Calculated properties

[r2SCAN] As1 F6 Li1 (No. 148): shear modulus μ = 21 GPa, elastic modulus (E) = 49 GPa
[PBEsol] HfNbMn4 (P63mc), (20-21) surface: surface energy = 3.1 J/m2
[r²SCAN+rVV10] Co1 In1 Ir1 S4 (No. 11): largest atomic magnetic moment = 2.18 μ_B, net magnetization = 0.00 T, lowest energy among non-FM spin configurations, referenced to FM = -109 meV per magnetic atom
[HSE06] In2 O7 W2 (No. 15): calculated direct band gap = 1.94 eV, calculated band gap with SOC = 1.76 eV, density = 6.95 g/cm^3, E_hull (compound itself excluded from the hull) = 59 meV atom⁻¹
[r²SCAN+rVV10] cattierite (CoS₂): calculated band gap = 0.0 eV; vs observed: band gap = 0 eV (a metal, no gap)
[r²SCAN+U] Cr1 Mn6 O7 (No. 131): bulk modulus B = 121 GPa
[PBEsol] CoPd5Si3 (Amm2): net magnetization = 0.0 μB/atom
[r2SCAN] Pd5Si3 (Pnma), no spin: density = 8.92 g/cm^3, cohesive energy Ec = 4.86 eV/atom, density of states at the Fermi level = 0.337 per eV per atom
[r2SCAN] CuAu2O4 (Fddd): density = 9.41 g/cm^3, E_hull (compound itself excluded from the hull) = 79 meV atom⁻¹, cohesive energy Ec = 3.41 eV/atom
[r²SCAN+rVV10] CdSnSb2 (Pmma): cell volume per atom = 35 Å³/atom
[r2SCAN] Be3 S2 Se4 Zn3 (No. 8): density = 4.45 g/cm^3, cohesive energy Ec = 3.60 eV/atom
[r²SCAN+rVV10] Ag3 Ga2 Li7 Sn4 (No. 215): density = 5.74 g/cm^3, E_hull (compound itself excluded from the hull) = 44 meV atom⁻¹, cohesive energy Ec = 2.85 eV/atom, density of states at the Fermi level = 0.21 per eV per atom